First-principles data

formula; space group; experiment; functional; bulk modulus B0 [GPa]
YNi2B2C; I4/mmm; bulk modulus = 180 GPa (body-centred tetragonal borocarbide, single crystal, resonant ultrasound spectroscopy); MS2; 192
hcp Re; -; bulk modulus = 360 GPa (hcp); BLYP; 323
triclinic CuWO₄; -; bulk modulus = 139 GPa; HSEsol, Reuss's bound, as under hydrostatic pressure; 89
beta-Mo₂N; -; Mo2N (phase not stated): bulk modulus = 301 GPa; SCAN; 328
Ta; Im-3m; bulk modulus = 196.3 GPa; PBE+D3; 207
perovskite NdScO₃; -; -; vdW-DF-cx; 172
ZnTe; F-43m; bulk modulus = 51 GPa (cubic ZnS type, mean cation polyhedral modulus, equals crystal's by symmetry); optB86b-vdW; 46
ilmenite FeTiO₃; R3̄, #148; bulk modulus = 177 GPa (ilmenite, K' fixed at 4, high-pressure X-ray diffraction); PBE0; 187